DFT results

Cu2InAlSe3S (P1)
functional: r2SCAN
net magnetization: 0.00 μ_B/atom

Cu6GeZn2 (P-1, #2)
functional: isotropic Eliashberg theory in r2SCAN
isotropic Eliashberg Tc (r2SCAN): 0.0 K

Ni2O9V4 (P1, #1)
functional: r2SCAN+U
formation enthalpy: -2.15 eV/atom

Pr2(CN2)3 (C2/m)
functional: r2SCAN+rVV10
formation enthalpy: -0.90 eV/atom

Ta5Nb5Mo2 (P4/mmm)
functional: r2SCAN
volume per atom: 17.5 Å^3/atom

O4PbZr (P2/c, #13), temperature: 900, bands: hse06, carriers: electrons, doping: 19
functional: r2SCAN's bands fitted to HSE06's (with spin-orbit coupling)
band gap used in the calculation (HSE06 with spin-orbit coupling): 3.29 eV

CaCu5-type Cu5Y (P6/mmm, #191)
functional: r2SCAN
net magnetization: 0.00 μ_B/atom

BiGaO3 (Pcca)
functional: r2SCAN
lattice thermal conductivity along the most conductive direction at 300 K (r2SCAN): 4.01 W/m·K

ordered In0.75Ga0.25P (I-42m, #121)
functional: HSE06
theoretical electronic band gap: 1.67 eV
experimental value: In0.75Ga0.25P (P63mc): band gap = 1.6 eV (nanostructure, 10 K, photoluminescence assigned to band-to-band emission)

Cu2Ga2Se3S (C2)
functional: r2SCAN
net magnetization: 0.00 μ_B/atom

CuTiW (P4/nmm, #129)
functional: Eliashberg theory (on r2SCAN's linear response, with PBEsol's spin-orbit correction)
Sommerfeld coefficient γ (r2SCAN, SOC-corrected where applicable): 4.83 mJ/(mol K²)
Tc (anisotropic Eliashberg, r2SCAN, any SOC correction included): 0.0 K
electron-phonon coupling strength from r²SCAN with any correction for spin-orbit interaction: 0.26
r2SCAN superconducting transition temperature from isotropic Eliashberg theory including any spin-orbit correction: 0.0 K
λ × mean-squared phonon energy: 145 meV²
logarithmic average phonon frequency ω_log in r2SCAN, including any spin-orbit correction: 19.7 meV

CrHf5Sb2 (I4/mcm, #140)
functional: r2SCAN
Ep,mid/Ep,max of the three principal plasma energies: 0.49
solar absorptance of a flat surface: 46 %
luminous transmittance in daylight (10 nm film): 27 %
−ε1/ε2 at 633 nm: 0.00
R(633 nm): 50 %
polarization contrast in reflectance at 633 nm: 8 points

F6HfMg (Fm-3m, #225)
functional: HSE06
ω of the strongest Raman mode in HSE06: 264 cm-1
Raman scattering efficiency of the strongest peak above 50 cm⁻¹ (HSE06): 14.4 10⁻⁹ per cm and steradian
sum of HSE06 scattering efficiencies of all Raman peaks above 50 cm⁻¹ excluding longitudinal optical phonons: 20.5 10⁻⁹ per cm and steradian
area of the most intense Raman band as a percentage of the total spectral area (HSE06): 70 %
highest Γ-point phonon frequency without LO–TO splitting (HSE06): 662 cm-1

zinc-blende GaN (F-43m), temperature: 300
functional: PBEsol
phonon thermal conductivity κph in the best heat-conducting direction at 300 K (Boltzmann transport, PBEsol functional): 215.61 W/m·K
orientation-averaged κph at 300 K with all elements monoisotopic, from PBEsol Boltzmann transport: 303.70 W/m·K
relative contribution of four-phonon processes to the scattering of heat-carrying modes at 300 K, from the Boltzmann transport equation with the PBEsol functional: 7.0 %
mean free path at which the normalised cumulative κph reaches 0.5 at 300 K in PBEsol BTE calculations: 283.2 nm
lattice thermal conductivity along the a axis at 300 K from the Boltzmann transport equation with the PBEsol functional: 215.61 W/m·K
κL along b at 300 K (BTE, PBEsol): 215.61 W/m·K
experimental value: GaN (P63mc): thermal conductivity = 2 W/(cm K), or 200 W/(m K) (single crystal, 1e+18 carriers per cm³, in the basal plane, 298 K, n-type, laser flash)

Mo4Ta(211) (I4/m, #87)
functional: r2SCAN
surface energy per unit area: 3.03 J/m2

Ag4Al8Ca(211) (I4/mmm, #139)
functional: r2SCAN
surface energy per unit area: 0.96 J/m2

F5MgMn (P-1, #2)
functional: r2SCAN+U
highest magnetic moment on any atom: 3.27 Bohr magnetons
Js: 0.00 T
E(lowest non-FM order) − E(FM): -11 meV per magnetic atom

As4Ga4SZn (R3m, #160)
functional: r2SCAN, of the electrons alone, at long wavelengths
birefringence Δn: 0.095
optical refractive index: 3.174

Sc2CoGeSi (C2/m)
functional: r2SCAN, with independent particles
Im(ñ) of the film at 365 nm: 2.20
refractive index n of the film at 365 nm: 2.59

CdInPSe (R3m, #160)
functional: phonons at Γ and the response to a field (r2SCAN)
DC dielectric constant specified in the AMSET settings: 11.6
effective energy of the polar optical phonons: 30 meV

Y5S6 (C2/m)
functional: r2SCAN+rVV10, from the optical spectrum
plasma frequency of the Drude term: 4.46 eV

HfO4Sn (Cmmm, #65)
functional: HSE06
theoretical direct band gap: 4.15 eV
theoretical band gap in the presence of spin-orbit coupling: 4.16 eV
mass density: 8.11 g/cm3
E_hull (compound itself excluded from the hull): 23 meV/atom

AsBSi2 (I-42d, #122)
functional: r2SCAN+rVV10
net magnetization: 0.00 μ_B/atom

In2N3Ti5 (R-3m, #166)
functional: r2SCAN
net magnetization: 0.00 μ_B/atom